DFT results

formula  symmetry  case  expt.  method  remark  result
Pr2O3  P-3m1  -  -  r²SCAN  -  net magnetization 0.80 Bohr magnetons per atom
cubic perovskite STO  -  -1.5% isotropic strain within the (001) plane  unstrained SrTiO3 (Pm-3m): smallest direct gap 3.74 eV (photoelectrolysis quantum efficiency)  GW (G0W0 from PBE)  -  calculated E_g^dir 3.626 eV
Al₈Cu₃Ir  C2  -  -  GGA-PBEsol  -  ΔH_f -0.31 eV atom⁻¹
Hf3Ti3C4  P3m1  at 12 GPa  -  r²SCAN  -  density of states N(E) averaged over approximately E_F ± 0.2 eV 0.361 states/eV per atom
Ge₂HfO₈Zr  P2  +1% (100) biaxial strain, out-of-plane dimension fixed  -  GLLB-SC  -  calculated E_g^dir 6.138 eV
wurtzite beryllium sulfide  -  -  -  GGA-PBE  -  reciprocal of the direction-averaged inverse hole effective mass 0.587 mₑ
CrHf₂N₄Ti  P2/m  -1.5% isotropic strain within the (100) plane  -  GGA-PBE  -  a-axis length 5.303 Å; b lattice parameter 3.093 Å; c lattice constant 5.317 Å; ρ 10.37 g/cm3; average nearest-neighbour interatomic distance 2.155 Å; shortest Hf–neighbor distance in the first coordination shell 2.197 Å
PdPtSSe₃  P2₁  +3% axial strain in the [010] direction  -  HSE06@PBE  -  calculated E_g^dir 1.243 eV
ordered Mg₀.₂Hg₀.₈Te  I4̄m2  -  -  PET-OMat-S (machine-learned potential)  -  ΔH_f -0.30 eV atom⁻¹
Ca₂F₂O  Cmmm  at p = 4.5 GPa  -  GLLB-SC  doubtful  reciprocal of the direction-averaged inverse hole effective mass 2.753 mₑ
ordered W₀.₅Mo₀.₅S₂  P6̄m2  +4.5% isotropic strain within the (0001) plane  -  PBE+D3(BJ)  -  V/N 18.7 Å³ per atom
CO₄Si  C2  -  -  revPBE  doubtful: it includes the strain energy of another functional's geometry  ΔH_f -1.59 eV atom⁻¹
BrCdSbSn  Pmmn  -0.75% axial strain in the [010] direction  -  GGA-PBEsol  -  V/N 27.3 Å³ per atom
AlScTa2O8  P2  +3% uniaxial strain along [001]  -  HSE06  -  calculated E_g^dir 5.249 eV
AlAs₂B  R3m  -  -  GGA-PBE  -  a-axis length 3.719 Å; c lattice constant 18.74 Å; ρ 4.165 g/cm3; average nearest-neighbour interatomic distance 2.199 Å; shortest As–neighbor distance in the first coordination shell 2.088 Å; longest As–neighbour distance in the first coordination sphere 2.486 Å
BaMnPbSb  Imm2  lattice parameters set to BaMnPbBi values  -  vdW-DF-cx  -  D(E_F) 0.720 states/eV per atom; maximum spin magnetic moment on a single atom 3.907 Bohr magnetons
zinc silicon nitride  P3m1  +0.75% isotropic strain within the (0001) plane  -  GGA-PBEsol  -  E_strained − E_unstrained 1.389 meV per atom; average of the two in-plane principal stresses (tension taken as positive) 2.949 GPa
ordered Si₀.₅Ge₀.₅  P6̄m2  +2% axial strain in the [112̄0] direction  -  GGA-PBEsol  -  average strain perpendicular to the loading direction -0.370 %
O₁₄P₄TiV  P1  +1% isotropic strain within the (001) plane  -  GGA-PBE  -  longest O–neighbour distance in the first coordination sphere 1.627 Å; out-of-plane strain ε_⊥ for the (001) orientation -1.049 %
HfO₆PbSnSr  P4/mmm  -  -  SevenNet-0 (machine-learned potential)  without LO-TO splitting  highest Γ-point phonon frequency 761 cm-1
Mg₄O₆SnZn  P2/m  -  -  PBEsol+D3(BJ)  -  reciprocal of the direction-averaged inverse hole effective mass 1.722 mₑ
lithium hexafluoroniobate  R3̄  -  a = 5.318, c = 13.586 Å (299 K, synchrotron powder XRD)  GGA-PBEsol  -  a-axis length 5.513 Å; c lattice constant 13.59 Å; ρ 2.978 g/cm3; average nearest-neighbour interatomic distance 1.915 Å
MnZn  Pm3̄m  -  Mn0.50Zn0.50 (alloy, β1, CsCl type, Pm-3m): ordered moment 3.4 μB (for Mn, canted, total Mn moment, neutron diffraction)  r²SCAN  -  density of states N(E) averaged over approximately E_F ± 0.2 eV 0.504 states/eV per atom; average electron speed at the Fermi level 6.167 10⁵ m/s; DOS spin polarization near E_F -42.54 %; maximum spin magnetic moment on a single atom 3.809 Bohr magnetons
KLaHf2O6  P4/mmm  -  -  PBEsol+D3(BJ)-ATM  -  bulk modulus 181 GPa
strontium hexaboride  Pm3̄m  -  -  r²SCAN  doubtful: differences from other cells or methods may come from unequal k-meshes, smearings or other settings; without LO-TO splitting  highest Γ-point phonon frequency 1214 cm-1
Hf2Ir3Pt3B2  P4mm  -  -  GGA-PBE  -  ΔH_f -0.61 eV atom⁻¹
TaAs  Fm-3m  -  -  PET-OMat-S (machine-learned potential)  -  ΔH_f 0.04 eV atom⁻¹
O3-type sodium chromium disulfide  -  -1% isotropic strain within the (0001) plane  -  B3LYP  -  net magnetization 0.75 Bohr magnetons per atom
ordered Cs₀.₅Rb₀.₅I  P4/mmm  -  -  GGA-PBEsol  -  ΔH_f -1.68 eV atom⁻¹
C₂N₅Ti₅V₂  R3m  -1.5% isotropic strain within the (0001) plane  -  GGA-PBE  -  out-of-plane strain ε_⊥ for the (0001) orientation 1.020 %
GaIn₂P₃  Imm2  -0.8% axial strain in the [001] direction  -  HSE06@PBE  -  calculated E_g^dir 1.577 eV
B₄CrFe  P6̄m2  -1% axial strain in the [11̄00] direction  -  GGA-PBEsol  -  density of states N(E) averaged over approximately E_F ± 0.2 eV 0.474 states/eV per atom; E_strained − E_unstrained 0.798 meV per atom; uniaxial stress (tension positive) -3.202 GPa